Calculated properties

Crystal  Space group  Case  lab value  Functional  Remark  Result
ThNb2WO10  Cmm2  -  -  r2SCAN+rVV10  -  cell volume per atom 14.0 Å³/atom
F28 H8 K10 Li1 N2 Rh1 Zn6  #1  -  -  r2SCAN+rVV10  -  shear elastic modulus 27 GPa; Young's modulus 69 GPa
Al1 Li1 S4 Si1  #7  -  -  HSE06 hybrid DFT  -  calculated bandgap 3.68 eV
InHfTaO6  P42nm  (110) surface  -  r2SCAN meta-GGA  -  ionization energy 7.17 eV
Ca1 S3 Y2  #194  -  -  r2SCAN meta-GGA  -  shear elastic modulus 52 GPa; Young's modulus 129 GPa
ordered Ba$_{0.25}$Sr$_{0.75}$TiO$_3$  #123  -  -  r2SCAN+rVV10  -  ρ$_{calc}$ 5.41 g/cm3; signed distance to the hull of all other phases (positive above) 3 meV atom⁻¹; E$_{coh}$ per atom 6.61 eV per atom
half-Heusler ThRhSb  -  temperature: 900, bands: hse06, carriers: holes, doping: 19  -  strained cells' levels (r2SCAN, without spin-orbit coupling)  -  DP constant for holes 1.6 eV
Ag11 Pd2 Zn7  #123  -  -  r2SCAN meta-GGA  -  ρ$_{ph}$(300 K) along the best-conducting direction (r2SCAN) 8.12 micro-ohm cm; resistivity ratio of the least conductive to the most conductive direction at the r2SCAN level 1.06; ρ$_{ph}$(77 K) from Ziman's formula with r2SCAN 1.74 micro-ohm cm; r2SCAN phonon-limited TCR at room temperature 0.345 % per K; r2SCAN Drude scattering time τ at room temperature 11.4 fs; Drude plasma frequency calculated with r2SCAN 7.13 eV
B2 O12 W3  #147  -  -  r2SCAN meta-GGA  without LO-TO splitting  highest-frequency Γ mode without LO–TO splitting 1178 cm^-1
Mg3HgTe4  I-42m  -  -  HSE06 hybrid DFT  -  calculated bandgap 2.28 eV
B4As3P  I-42m  -  -  r2SCAN meta-GGA  -  ρ$_{calc}$ 4.72 g/cm3; signed distance to the hull of all other phases (positive above) 26 meV atom⁻¹; E$_{coh}$ per atom 4.79 eV per atom
tellurite (tellurium dioxide)  -  -  volume = 15.36 Å³/atom (diffraction)  r2SCAN meta-GGA  -  cell volume per atom 16.1 Å³/atom
Li2 O16 Sb8 Zn1 Zr1  #21  -  -  r2SCAN+rVV10  -  ρ$_{calc}$ 5.43 g/cm3; E$_{coh}$ per atom 4.61 eV per atom
Ga3Al7Se15  Cc  -  -  r2SCAN meta-GGA  -  E$_f$ -0.91 eV per atom
rock-salt ZrC  Fm-3m  -  -  r2SCAN, from the Fermi surface  -  direction-averaged plasma frequency 3.30 eV
Be3 Ni1  #11  -  -  r2SCAN meta-GGA  -  intrinsic London penetration depth from r²SCAN, with any correction for spin-orbit coupling 37 nm; ξ$_0$ (clean limit, r2SCAN + any SOC correction) 1800 nm; r2SCAN λ⟨ω²⟩ with spin-orbit correction where applied 686 meV²; logarithmically averaged phonon energy ħω_log 28.1 meV